DFT results

At the PET-OMAD-S (machine-learned potential) level, 4H-Ge (+1% (0001) biaxial strain) (remark: without LO-TO splitting) shows a maximum zone-center phonon frequency (no LO-TO splitting) of 278 cm-1. Experimentally, unstrained Ge (Fd-3m) has a highest zone-centre phonon of 301 cm⁻¹ (Raman spectroscopy).
According to MACE-MPA-0 (machine-learned potential), α-quartz SiO$_{2}$ (+2% [0001] uniaxial strain, lateral dimensions fixed) has a strain energy of 1.540 meV/atom and a uniaxial stress (+ tensile, − compressive) of 1.844 GPa.
According to PBE0@PBE, PbIn2O4 (Cc) has a theoretical E$_{g}$ of 4.37 eV.
At the PBE level, RbAgIn$_{2}$Br$_{8}$ (P$\bar{1}$) (pressurized to 2 GPa) shows an atomic volume of 30.6 Å^3/atom.
According to LDA, Al4Se3Te3 (P2/m) (+1% biaxial strain in the (001) plane, other dimensions held) has an electronic DOS in a window of about ±0.2 eV centered on the Fermi energy of 0.193 states/eV per atom.
According to PBEsol, InAg$_{7}$O$_{4}$ (P2/m) (remark: doubtful: the gap is so narrow that the bands may be inverted) has a direction-averaged hole mass m$_{h}$ (harmonic mean) of 0.637 m_e.
At the MACE-MPA-0 (machine-learned potential) level, AgSbS2 (R-3m) shows a heat of formation of -0.15 eV atom⁻¹. In experiments on AgSbS2 (phase not stated), the formation enthalpy is -103 kJ/mol (298 K, EMF).
According to SevenNet-0 (machine-learned potential), HfMoN$_{2}$ (Pmm2) (remark: without LO-TO splitting) has a maximum zone-center phonon frequency (no LO-TO splitting) of 579 cm-1.
According to PET-OMat-S (machine-learned potential), Ta$_{2}$W$_{3}$CN$_{4}$ (P$\bar{6}$m2) (-2% (11$\bar{2}$0) biaxial strain) has an atomic volume of 10.5 Å^3/atom.
At the r2SCAN level, orthorhombic SiS$_{2}$ shows a direction-averaged hole mass m$_{h}$ (harmonic mean) of 1.478 m_e.
According to SevenNet-l3i5 (machine-learned potential), VMnO$_{3}$ (R32) has an atomic volume of 11.0 Å^3/atom.
According to PBEsol, Pb$_{2}$CrSe$_{2}$Te (P3m1) has a theoretical E$_{g}$ of 0.00 eV.
At the GFN1-xTB (tight binding) level, In$_{8}$P$_{7}$As (R3) (remark: without LO-TO splitting) shows a maximum zone-center phonon frequency (no LO-TO splitting) of 347 cm-1.
According to MACE-MPA-0 (machine-learned potential), L12 TaRh3 (Pm-3m) has a longitudinal wave speed c$_{L}$ in a polycrystal of 5.951 km s⁻¹, a v$_{t}$ (polycrystal) of 3.323 km s⁻¹ and a Debye temperature Θ$_{D}$ from the average sound velocity of 448.0 K.
According to PET-OMAD-S (machine-learned potential), TaNbO$_{5}$ (Pmm2) (-2% [001] uniaxial strain) has an atomic volume of 13.6 Å^3/atom.
According to PBE+D3(BJ), Mo$_{4}$S$_{3}$Se$_{5}$ (P3m1) (+0.8% (0001) biaxial strain) has an atomic volume of 19.0 Å^3/atom.
At the revPBE level, Ni$_{3}$PdGeSi$_{3}$ (Pm) shows a heat of formation of -0.38 eV atom⁻¹.
At the WC level, MgZnO$_{2}$ (P3m1) (-1.5% (0001) biaxial strain) shows a theoretical minimum direct band gap of 1.678 eV. Measurements on MgZnO2 (alloy, P63mc) find a band gap of 4.5 eV (film).
According to PET-OMat-S (machine-learned potential), TaHf$_{2}$C$_{3}$ (Immm) has an atomic volume of 12.0 Å^3/atom.
At the PBEsol level, Fe$_{2}$CoPd (P4/mmm) (-0.5% (001) biaxial strain) shows a magnetic moment of 1.90 μB/atom.
At the MACE-MPA-0 (machine-learned potential) level, La$_{2}$FeP$_{2}$Se (P$\bar{6}$m2) shows a c$_{11}$ of 52.99 GPa, a c$_{12}$ of 30.49 GPa, a c$_{13}$ of 36.91 GPa, a c$_{33}$ of 102.0 GPa and a c$_{44}$ of -11.49 GPa.
At the PBEsol level, wurtzite BN (+0.8% (11$\bar{2}$0) biaxial strain) (remark: without LO-TO splitting) shows a maximum zone-center phonon frequency (no LO-TO splitting) of 1106 cm-1. Measurements on unstrained BN (hexagonal, AA' stacking, P63/mmc) find a highest zone-centre phonon of 1366 cm⁻¹ (Raman spectroscopy).
At the r2SCAN+D3(BJ) level, WMo$_{3}$S$_{4}$Te$_{4}$ (Pm) (+0.5% (001) biaxial strain) shows a lattice constant a of 6.058 Å, a unit cell dimension b of 3.347 Å, a c-axis lattice parameter of 12.94 Å, a density ρ of 7.058 g cm⁻³, an average nearest-neighbor distance of 2.527 Å and a shortest W–neighbor distance in the first coordination shell of 2.384 Å.
At the PET-MAD-S 1.6 (machine-learned potential) level, HfV$_{3}$N$_{4}$ (R$\bar{3}$m) shows an atomic volume of 9.4 Å^3/atom.
According to HSE06, Mg$_{2}$HfSiO$_{6}$ (R3) (in the Mg$_{2}$TiSiO$_{6}$ lattice) has a theoretical E$_{g}$ of 6.93 eV.
At the r2SCAN+rVV10 level, Sn2Ge2SeSTe2 (Pm, no. 6) (-3% biaxial strain in the (001) plane) (remark: doubtful) shows a strain energy of 13.04 meV/atom.
According to PET-OMat-S (machine-learned potential), Li$_{4}$CoF$_{7}$ (F$\bar{4}$3m) (+1.5% (001) biaxial strain) has a strain energy of 0.651 meV/atom and a mean in-plane stress (negative in compression) of 0.428 GPa.
According to LDA, sphalerite (ZnS) (+0.8% (001) biaxial strain) (remark: doubtful) has a mean in-plane stress (negative in compression) of 0.617 GPa.
According to PBE, BaSr3F8 (Pm-3m) has a Poisson's ratio (Hill) of 0.296, a longitudinal wave speed c$_{L}$ in a polycrystal of 4.808 km s⁻¹, a v$_{t}$ (polycrystal) of 2.590 km s⁻¹ and a Debye temperature Θ$_{D}$ from the average sound velocity of 330.4 K.
According to GFN1-xTB (tight binding), Mo2SeS3 (P3m1) (remark: doubtful: it relaxed to a cell whose proportions differ from the given one's by over 8%) has an atomic volume of 18.5 Å^3/atom.
According to PBE, Nb$_{2}$WTiO$_{8}$ (Pm) (+1.6% (001) biaxial strain) has an atomic volume of 11.7 Å^3/atom.
According to PBE, rock-salt ZrC has an electronic DOS in a window of about ±0.2 eV centered on the Fermi energy of 0.154 states/eV per atom and a mean Fermi velocity ⟨v$_{F}$⟩ of 5.618 10⁵ m/s.